Calculated properties

compound; space group; system; method; mean atomic volume [Å³/atom]; expt.
rhombohedral In5 Mo2 S4; R3̄m, no. 166; -; DFT-r2SCAN; 22.6; -
tetragonal Ga4 Ge1 O4; I4̄, no. 82; -; DFT-r2SCAN; 15.6; -
tetragonal H4 Na4 Rh1; I4/m, no. 87; -; DFT-r2SCAN; 13.5; -
rhombohedral B1 C1 Li2; R3m, no. 160; -; DFT-r2SCAN; 10.0; -
trigonal Li2 O2 Ti1; P31m, no. 157; -; DFT-r2SCAN; 8.7; -
rhombohedral aluminium arsenite; R3̄, no. 148; -; DFT-r2SCAN; 13.1; -
trigonal Al1 As1 Ge2 Si2; P3m1, no. 156; -; HSEsol; 21.5; -
monoclinic Cs3 Ga1 O3; C2/m, no. 12; -; r2SCAN+U; 23.4; -
NiIr2; Pnma; -; DFT-r2SCAN; 13.2; -
monoclinic I2 Tl1; P2₁/c, no. 14; -; r2SCAN+rVV10; 42.2; -
orthorhombic Be2 Ga2 O7 Sn1; Cmc2₁, no. 36; -; DFT-HSE06; 11.2; -
triclinic Br1 F25 Ge1 In4 P4; P1, no. 1; -; DFT-r2SCAN; 17.1; -
tetragonal Cs1 Li1 S1; P4/nmm, no. 129; -; DFT-r2SCAN; 26.1; -
monoclinic Bi2 Ca2 Cd1; Pm, no. 6; spin polarisation off; r2SCAN+rVV10; 30.7; -
hexagonal Ba5 Bi3; P6₃/mcm, no. 193; -; r2SCAN+rVV10; 44.1; -
hexagonal As1 Ga1 Ge1 S1; P6̄m2, no. 187; -; vdW-DF3-opt2; 23.4; -
trigonal B2 O1 S2; P3̄m1, no. 164; -; r2SCAN+D4; 13.0; -
cubic magnesium dodecaboride; Fm3̄m, no. 225; -; DFT-r2SCAN; 7.9; -
BaCu2O4; P4/mnc; -; HSE06+D3; 15.2; -
orthorhombic Bi1 K1 O6 Ti2; Amm2, no. 38; -; DFT-r2SCAN; 12.3; -
tetragonal B8 Ba4 Cl3 Na1 O18 Sc2; P4₂nm, no. 102; -; DFT-r2SCAN; 14.6; -
rock-salt thulium mononitride; -; -; r2SCAN+rVV10; 13.6; volume = 13.90 Å³/atom (diffraction)
monoclinic N3 Sc4; C2/m, no. 12; -; DFT-r2SCAN; 13.2; -
monoclinic Ga1 In1 Se3; Cm, no. 8; -; r2SCAN+rVV10; 26.8; -